DFT results

* tetragonal PbTiO3 in P4mm: WC cell volume per atom 13 Å^3/atom; vs expt.: volume 12.62 Å³/atom (298 K, diffraction)
* potassium sodium chloride KNa2Cl3 in Immm: PET-OMAD-S (machine-learned potential) cell volume per atom 25 Å^3/atom
* ordered Ge0.125Sn0.875 in P-43m, -1.6% uniaxial strain along [110]: GGA-PBEsol cell volume per atom 33 Å^3/atom
* rubidium potassium manganese fluoride Rb3KMn2F12 in P-4m2: PBE+U cell volume per atom 18 Å^3/atom
* Sr3SiSe in P3m1: GGA-PBEsol cell volume per atom 33 Å^3/atom
* ordered Sn0.25Ge1.75C in Cm: GFN1-xTB (tight binding) cell volume per atom 17 Å^3/atom
* Cd5Zn2SSe6 in R3m, +4.5% biaxial strain in the (10-10) plane: Stillinger-Weber (force field) cell volume per atom 27 Å^3/atom
* LaH2F in P6/mmm, +1% uniaxial strain along [11-20]: GGA-PBE cell volume per atom 18 Å^3/atom
* copper aluminum telluride CuAlTe2 in I-42d, +2.4% uniaxial strain along [110]: GGA-PBE cell volume per atom 28 Å^3/atom
* Al8Te2Se3S3 in Cm, -2.25% biaxial strain in the (100) plane: r2SCAN+D3(BJ) cell volume per atom 24 Å^3/atom
* tungsten selenide WSe3 in P6/mmm: GGA-PBE cell volume per atom 33 Å^3/atom
* Mo-Co compound MoCo in R-3m: EAM (force field) (remark: not the ground state) cell volume per atom 14 Å^3/atom
* orthorhombic RuB2: r2SCAN+rVV10 cell volume per atom 9 Å^3/atom; vs expt.: volume 8.97 Å³/atom (diffraction)
* Ta-Cu-Al compound TaCuAl10 in R-3: PET-OMat-S (machine-learned potential) cell volume per atom 16 Å^3/atom
* barium scandium titanium oxide BaSc2TiO6 in R32: MACE-MPA-0 (machine-learned potential) cell volume per atom 14 Å^3/atom
* ZrS2 in P-3m1: PBE+D3(BJ) cell volume per atom 22 Å^3/atom
* ordered Hf0.2Ti0.8Se2 in P-3m1: optB88-vdW cell volume per atom 23 Å^3/atom
* gadolinium ytterbium aluminum oxide GdYbAl2O6 in P-3m1, at 10 GPa: MACE-MPA-0+D3(BJ) (machine-learned potential) cell volume per atom 11 Å^3/atom
* ordered Hf0.5Zr0.5O2 in P-4m2, +0.8% biaxial strain in the (001) plane: GGA-PBEsol cell volume per atom 11 Å^3/atom
* Mo3CrN4 in P2/m: GGA-PBEsol (remark: doubtful) cell volume per atom 9 Å^3/atom
* ordered Ga0.5Al0.5Sb in P-4m2: GGA-PBE cell volume per atom 30 Å^3/atom
* BeGeS3 in R3m: PBE+D3(BJ) cell volume per atom 19 Å^3/atom
* Ga2SeS in R3m: PBE+D3(BJ) cell volume per atom 23 Å^3/atom
* platinum zinc cobalt oxide Pt2ZnCoO4 in P2/m: MACE-MPA-0 (machine-learned potential) cell volume per atom 11 Å^3/atom